At the PET-OMAD-S (machine-learned potential) level, AuPt in No. 123 shows a volume of 15.9 Å³/atom.
According to PET-OMAD-S+D3(BJ) (machine-learned potential), Bi₂Sb₂S₃Se₃ in No. 8 has a volume of 23.6 Å³/atom.
At the SevenNet-l3i5 (machine-learned potential) level, MoO2-type TcO₂ shows a volume of 10.9 Å³/atom.
At the SevenNet-0 (machine-learned potential) level, CdZn₅S₆ in No. 157 shows a volume of 21.1 Å³/atom.
At the MACE-MPA-0 (machine-learned potential) level, TiSi₄C₅ in No. 44 shows a volume of 11.1 Å³/atom.
According to r2SCAN, SnSi₃Ge₃C in No. 8 has a volume of 19.8 Å³/atom.
According to LDA, ZnHg₃CdMgTe₆ in No. 1 has a volume of 32.1 Å³/atom.
According to Stillinger-Weber (force field), 15R-ZnS in R3m has a volume of 19.7 Å³/atom. In the lab, it shows a volume of 19.85 Å³/atom (15-layer polytype, diffraction).